DFT results

r2SCAN gives Sc2TiN3 in Immm a volume per atom of 11 Å³ per atom.

r2SCAN gives BaZrTeO6 in P312 a volume per atom of 16 Å³ per atom.

r2SCAN gives MgSi$_{12}$O$_{24}$ in P1 (spin polarisation off) a volume per atom of 14 Å³ per atom.

r2SCAN+D4 predicts that Te$_2$SeO$_7$ in Pmn2$_1$ has a volume per atom of 15 Å³ per atom.

Measurements on InP (F-43m) find a volume of 25.41 Å³/atom (diffraction). r2SCAN gives wurtzite indium phosphide in P6$_3$mc a volume per atom of 26 Å³ per atom.

r2SCAN+rVV10 gives CrSbSe4 in P2/m a volume per atom of 24 Å³ per atom.

HSE06+D3 predicts that Cd4TeSe3 in Pmm2 has a volume per atom of 29 Å³ per atom.

r2SCAN+rVV10 gives Sb2AsSe2 in C2/m a volume per atom of 27 Å³ per atom.